- Br$_{2}$Li$_{5}$N (Immm, no. 71): r2SCAN volume 17.0 Å³ per atom
- TiRh (P4/mmm): mBEEF volume 14.6 Å³ per atom [lab value: volume 14.60 Å³/atom (diffraction)]
- CoIrMnSn (F$\bar{4}$3m, no. 216): r2SCAN volume 14.7 Å³ per atom
- AuCaIn (Pnma, no. 62), 2 GPa: PET-OMAD-S (machine-learned potential) volume 22.5 Å³ per atom [lab value: AuCaIn (Pnma) at ambient pressure: volume 23.72 Å³/atom (diffraction)]
- AgCo$_{9}$Cu$_{2}$ (P$\bar{1}$, no. 2), P$\bar{1}$ atomic arrangement with 67% mixed pairs: PBEsol volume 11.1 Å³ per atom
- AlGaS$_{2}$Te (Pmm2, no. 25): HSE06 volume 25.9 Å³ per atom
- F$_{11}$La$_{7}$O$_{5}$ (C2, no. 5): PBEsol volume 14.9 Å³ per atom
- CoNi3 (I4/mmm): EAM (force field) volume 11.0 Å³ per atom
- Hg$_{5}$Mg$_{3}$S$_{7}$Se (P3m1, no. 156): PBEsol volume 24.8 Å³ per atom
- S$_{4}$Se$_{2}$Sn$_{2}$Ti (P3m1, no. 156): r2SCAN+D3(BJ) volume 22.8 Å³ per atom
- Co2NiAl5 (R-3m), at 4.5 GPa: MEAM (force field) volume 13.7 Å³ per atom
- 3R-WS2 (R3m): rev-vdW-DF2 volume 18.0 Å³ per atom [lab value: volume 17.74 Å³/atom (diffraction)]
- Ba3CaTa4Ir4 (I4mm): SG4 volume 25.6 Å³ per atom
- AgHf$_{2}$SbTi$_{4}$ (Pm, no. 6): PBEsol volume 18.0 Å³ per atom
- Mg$_{4}$S$_{10}$SeTe (P$\bar{1}$, no. 2), 3 GPa: r2SCAN volume 20.1 Å³ per atom
- Hf$_{3}$S$_{5}$Se$_{5}$Ti$_{2}$ (Cm, no. 8), -1% (010) biaxial strain: BEEF-vdW volume 24.2 Å³ per atom
- TaIr3O8 (R-3): TM volume 10.1 Å³ per atom
- ZnSe (zinc(II) selenide) (R3m, no. 160): PBEsol volume 22.4 Å³ per atom [lab value: ZnSe (F-43m): volume 22.76 Å³/atom (diffraction)]
- Ba$_{3}$GaIn$_{2}$Mg$_{3}$ (P$\bar{6}$2m, no. 189): r2SCAN volume 32.7 Å³ per atom
- Al$_{2}$As$_{2}$GaP (Imm2, no. 44), -3% (100) biaxial strain: r2SCAN volume 21.1 Å³ per atom
- CrRh2 (Cm): PBEsol volume 12.8 Å³ per atom
- Tl2ZnSnSe4 (I-42m): r2SCAN volume 27.5 Å³ per atom
- A15 Cr$_{3}$Ir, 5 GPa: PBEsol volume 11.9 Å³ per atom [lab value: Cr3Ir (Pm-3n) at ambient pressure: volume 12.85 Å³/atom (diffraction)]
- ZrAu3 (Pmmn), +1.5% biaxial strain in the (010) plane: MACE-MPA-0 (machine-learned potential) volume 18.8 Å³ per atom
- Cu$_{4}$GeHf$_{3}$Si (P$\bar{6}$, no. 174): PBEsol volume 14.9 Å³ per atom
- MgPbSe$_{4}$Sn$_{2}$ (Cmmm, no. 65): HSE06 volume 26.0 Å³ per atom
- Ba$_{3}$Pb$_{2}$Sn$_{2}$Zn$_{2}$ (Cm, no. 8): HSE06 volume 33.9 Å³ per atom
- Al$_{4}$GaPSb$_{4}$ (R3m, no. 160): MACE-MPA-0 (machine-learned potential) volume 27.8 Å³ per atom
- alpha-tin (Fd$\bar{3}$m, no. 227): GFN1-xTB (tight binding) volume 34.4 Å³ per atom [lab value: volume 34.19 Å³/atom (diffraction)]
- CuInSe$_{2}$ (copper indium diselenide) (C2/m, no. 12), P2/m atomic arrangement with 50% mixed pairs: PET-OMat-S (machine-learned potential) volume 20.7 Å³ per atom [lab value: CuInSe2 (I-42d): volume 24.29 Å³/atom (diffraction)]
- Nb$_{2}$S$_{4}$Se$_{2}$W (P3m1, no. 156): GFN1-xTB (tight binding) (remark: doubtful: it relaxed to a cell whose proportions differ from the given one's by over 8%) volume 17.4 Å³ per atom
- Ni$_{6}$Pd$_{2}$SbSn$_{3}$ (Pmm2, no. 25), uniaxial [001] strain of +0.5%: PBEsol volume 15.9 Å³ per atom